First-principles data

monoclinic TiSnS2Te2 (C2), on the lattice of WSnS2Te2 by HSE06 -> theoretical E_g^dir 1.053 eV
orthorhombic Al2PAsO8 (Cmmm), +3.6% shear strain between [001] and [100] by DD-r2SCANH -> theoretical electronic band gap 5.72 eV
cubic trimanganese silicide (Fm-3m), -3.6% uniaxial strain along [001] by PET-OMat-S (machine-learned potential) (remark: without LO-TO splitting) -> maximum zone-center phonon frequency (no LO-TO splitting) 367 1/cm
monoclinic SrGa4O7 (C2/c) by MACE-MPA-0+D3(BJ) (machine-learned potential) -> volume per atom 14.5 Å³/atom; vs observed: volume 14.11 Å³/atom (diffraction)